1. monoclinic ordered Mg<sub>0.25</sub>Zn<sub>0.75</sub>O [Pm]: GW (G0W0 from PBE) computed minimum direct energy gap 2.808 eV; vs lab value: Mg0.25Zn0.75O (alloy, P63mc): band gap = 3.83 eV (film, optical absorption)
2. orthorhombic BAl<sub>3</sub>As<sub>4</sub> [Amm2]: PBEsol V/N 20.5 Å3/atom
3. monoclinic TaMoTe<sub>4</sub> [P2/m]: PET-OMAD-S (machine-learned potential) (remark: doubtful: it includes the strain energy of another functional's geometry) enthalpy of formation -0.20 eV/atom
4. triclinic Ag<sub>2</sub>PbP<sub>2</sub>O<sub>7</sub> [P-1], -3% uniaxial strain along [100]: HSE06@PBE computed minimum direct energy gap 3.720 eV
5. monoclinic Pb<sub>6</sub>SSe<sub>2</sub>Te<sub>3</sub> [C2/m], +3.6% biaxial strain in the (001) plane: PBEsol longest center-to-vertex distance in the Se coordination polyhedron 3.105 angstrom, strain perpendicular to the (001) plane -4.044 %
6. L12 Fe<sub>3</sub>Ni [Pm-3m]: EAM (force field) V/N 10.6 Å3/atom
7. monoclinic NiCu<sub>3</sub> [C2/m], +2.25% biaxial strain in the (001) plane, other dimensions held: PBEsol electronic DOS in a window of about ±0.2 eV centered on the Fermi energy 0.542 states/eV per atom, strain energy E<sub>s</sub> 12.55 meV atom⁻¹, direction-averaged in-plane stress σ<sub>ip</sub> (positive for tension) 7.986 GPa
8. rhombohedral K<sub>2</sub>Ni<sub>3</sub>ZrF<sub>12</sub> [R-3m]: PBE+U V/N 16.6 Å3/atom
9. Ca2Nb2O7 [Cmc21]: PBEsol enthalpy of formation -3.04 eV/atom; vs lab value: Ca2Nb2O7 (P21): formation enthalpy = -3346 kJ/mol, or -3.153 eV/atom (298.15 K)
10. Pb2BiTaO6 [Amm2], -0.75% biaxial strain in the (001) plane: PET-OMat-S (machine-learned potential) strain energy E<sub>s</sub> 0.624 meV atom⁻¹, direction-averaged in-plane stress σ<sub>ip</sub> (positive for tension) -0.725 GPa
11. β-NaS, +3% biaxial strain in the (11-20) plane: PBEsol lowest zone-center optical phonon frequency (negative if imaginary) 53.74 cm⁻¹
12. NbMo [Pm-3m]: WC computed electronic band gap 0.00 eV